Calculated properties

Compound	Space group	Case	Method	Atomic volume [A^3/atom]	experimental value
Al3N2As	I-4m2	biaxial ε∥ = -1.5%, (001) plane	DFT-r2SCAN	13.6	-
Ag2CdGeTe3S	P1	P1 atomic arrangement with 67% mixed pairs	DFT-HSE06	29.9	-
TiMoAuAl5	Pmm2	-	DFT-r2SCAN	15.4	-
AGS	R3m	-	DFT-PBEsol	18.6	AgGaS2 (I-42d): volume = 21.30 Å³/atom (diffraction)
Nb3Mo13	Amm2	biaxial ε∥ = -2.4%, (001) plane	CHGNet 0.3.0 (machine-learned potential)	16.1	-
delta-AuSn	-	biaxial ε∥ = +2%, (0001) plane	DFT-PBEsol	23.1	unstrained AuSn (P63/mmc): volume = 22.35 Å³/atom (diffraction)
CAl4I6O	R3m	-	HSE06+D3(BJ)	33.0	-
Sn2Ge2SeTe3	Pm	+0.8% uniaxial strain along [010]	rev-vdW-DF2	29.0	-
Rh5Cu4	I4/mmm	-	DFT-PBEsol	12.7	-
ZnS	P63mc	at 7.5 GPa	DFT-PBEsol	17.7	ZnS (16-layer polytype, P63mc) at ambient pressure: volume = 19.78 Å³/atom (diffraction)
cubic perovskite lithium metatantalate	-	-	DFT (LDA)	12.0	LiTaO3 (R3c): volume = 10.57 Å³/atom (293 K, diffraction)
MoTaS2Se2	P-6m2	-	rev-vdW-DF2	19.9	-
AuCu2Sn3	P6_3/mmc	-	DFT-PBEsol	19.6	-
Ta2W4Mo	R-3m	uniaxial [0001] strain of -1.2%	EAM (force field)	16.3	-
BaMgBi2	I4/mmm	-	HISS	34.3	-
V3Te2Se4	Cm	uniaxial [010] strain of -1%	rev-vdW-DF2	21.1	-
LuScH2ClI3	P3m1	-	r2SCAN+D3(BJ)	22.8	-
Ga7NP6	R3m	-	DFT-r2SCAN	19.0	-
tin(IV) oxide	Fd-3m	-	DFT-PBEsol	15.0	SnO2 (P42/mnm): volume = 11.92 Å³/atom (diffraction)
TaPtCu2	Pmmn	-	DFT-PBEsol	13.8	-
MoRu2RhAl2	P4mm	-	SG4	13.5	-
ZrPdSi	Pnma	under 4 GPa pressure	DFT-r2SCAN	16.1	-
RbHg2InTe4	I222	-	DFT-PBEsol	36.9	-
GeSb4Se7	P-3m1	under 2 GPa pressure	rev-vdW-DF2	25.2	-
C8H12	C2/c	under 4 GPa pressure	r2SCAN+D3(BJ)	6.6	C8H12 (C2/c) at ambient pressure: volume = 7.89 Å³/atom (133 K, diffraction)
CaIrO3-type gallia	Cmcm	-	SevenNet-0 (machine-learned potential)	9.6	Ga2O3 (C2/m): volume = 10.44 Å³/atom (273 K, diffraction)
ordered In0.875Al0.125As	Amm2	-	DFT-PBEsol	27.5	-
AuSi2	I4/mmm	-	DFT-PBEsol	16.6	-
Rb2AgLaCl6	Fm-3m	-	DFT-PBEsol	31.2	-
Fe5Co6In	Immm	biaxial ε∥ = +1.6%, (001) plane	DFT-PBEsol	11.8	-
ZrSnPtSe6	P3m1	biaxial ε∥ = +1%, (0001) plane	HSE06+D3	24.7	-
LiVC2O6	R-3	-	PET-OMat-S (machine-learned potential)	9.7	-